Simulation summary

PET-MAD-S 1.6 (machine-learned potential) run on BaMgGa3 in I-4m2 (remark: without LO-TO splitting) finished: highest phonon wavenumber at q = 0 (without LO–TO splitting) = 229 1/cm
PET-OMat-S (machine-learned potential) run on Cu₂AuIn in P4/mmm (remark: without LO-TO splitting) finished: highest phonon wavenumber at q = 0 (without LO–TO splitting) = 178 1/cm
PBEsol+D3(BJ) run on Be₆S₅O in P31m, under biaxial strain of +1.6% in the (0001) plane, other dimensions fixed (remark: without LO-TO splitting) finished: highest phonon wavenumber at q = 0 (without LO–TO splitting) = 678 1/cm
PET-OMat-S (machine-learned potential) run on Pb6S3SeTe2 in C2/m (remark: without LO-TO splitting) finished: highest phonon wavenumber at q = 0 (without LO–TO splitting) = 176 1/cm
GGA-PBEsol run on Y2Zr2O7 in C2/m (remark: without LO-TO splitting) finished: highest phonon wavenumber at q = 0 (without LO–TO splitting) = 825 1/cm
GGA-PBEsol run on anti-ThCr2Si2-type Gd₂BiO₂, ε = +1% along [001], all other strain components zero (remark: without LO-TO splitting) finished: highest phonon wavenumber at q = 0 (without LO–TO splitting) = 504 1/cm
PET-OMAD-S+D3(BJ) (machine-learned potential) run on Sc2InAl3N6 in P-3m1 (remark: without LO-TO splitting) finished: highest phonon wavenumber at q = 0 (without LO–TO splitting) = 744 1/cm
SevenNet-l3i5 (machine-learned potential) run on Ge₄SSeTe₂ in R3m, at 3 gigapascals (remark: without LO-TO splitting) finished: highest phonon wavenumber at q = 0 (without LO–TO splitting) = 236 1/cm
GGA-PBEsol run on TiNiSi-type TiPtGe (remark: without LO-TO splitting) finished: highest phonon wavenumber at q = 0 (without LO–TO splitting) = 305 1/cm
SevenNet-l3i5 (machine-learned potential) run on Zr₂TiSn in P4/mmm (remark: without LO-TO splitting) finished: highest phonon wavenumber at q = 0 (without LO–TO splitting) = 168 1/cm
GGA-PBEsol run on Cu₅Si in P6̄2m (remark: without LO-TO splitting) finished: highest phonon wavenumber at q = 0 (without LO–TO splitting) = 298 1/cm
HSE run on LiLu₂RuO₆ in P2₁/c (remark: without LO-TO splitting) finished: highest phonon wavenumber at q = 0 (without LO–TO splitting) = 715 1/cm
HSE run on Sr₂LuWO₆ in C2/m (remark: without LO-TO splitting) finished: highest phonon wavenumber at q = 0 (without LO–TO splitting) = 820 1/cm
GGA-PBEsol run on K2AlInO4 in P2/m (remark: without LO-TO splitting) finished: highest phonon wavenumber at q = 0 (without LO–TO splitting) = 544 1/cm
HSE run on Be2Hg2STe3 in Pmm2, -2% biaxial strain in the (001) plane (remark: without LO-TO splitting) finished: highest phonon wavenumber at q = 0 (without LO–TO splitting) = 512 1/cm
SevenNet-l3i5+D3(BJ) (machine-learned potential) run on In2Ga4PBi5 in P3m1 (remark: without LO-TO splitting) finished: highest phonon wavenumber at q = 0 (without LO–TO splitting) = 337 1/cm
SevenNet-0 (machine-learned potential) run on wurtzite InSb in P63mc, +1.5% shear strain between [0001] and [1-100] (remark: without LO-TO splitting) finished: highest phonon wavenumber at q = 0 (without LO–TO splitting) = 154 1/cm; vs observed: unstrained InSb (zinc blende, F-43m): highest zone-centre phonon = 180 cm⁻¹ (Raman spectroscopy)
PET-MAD-S 1.6+D3(BJ) (machine-learned potential) run on BaSrS₂O₈ in R3̄, at 10 gigapascals (remark: without LO-TO splitting) finished: highest phonon wavenumber at q = 0 (without LO–TO splitting) = 1180 1/cm
GGA-PBEsol run on Zn₄SeS₂Te in I4̄, +1% (100) biaxial strain (remark: without LO-TO splitting) finished: highest phonon wavenumber at q = 0 (without LO–TO splitting) = 302 1/cm
GGA-PBEsol run on Cu₂InGaS₄ in I4̄, shear strain of +1.8% between the [001] and [110] directions (remark: without LO-TO splitting) finished: highest phonon wavenumber at q = 0 (without LO–TO splitting) = 340 1/cm
GGA-PBEsol run on Ca2IrB in R3m (remark: without LO-TO splitting) finished: highest phonon wavenumber at q = 0 (without LO–TO splitting) = 573 1/cm
PET-OMat-S (machine-learned potential) run on AgGaTe₂ in R3m, lattice parameters set to AgInTe₂ values (remark: without LO-TO splitting) finished: highest phonon wavenumber at q = 0 (without LO–TO splitting) = 182 1/cm
r²SCAN run on GaAs in P63/mmc (remark: without LO-TO splitting) finished: highest phonon wavenumber at q = 0 (without LO–TO splitting) = 174 1/cm; vs observed: GaAs (F-43m): highest zone-centre phonon = 267.5 cm⁻¹ (zone-centre TO phonon)
SevenNet-l3i5 (machine-learned potential) run on WV₂ in Fd3̄m (remark: without LO-TO splitting) finished: highest phonon wavenumber at q = 0 (without LO–TO splitting) = 185 1/cm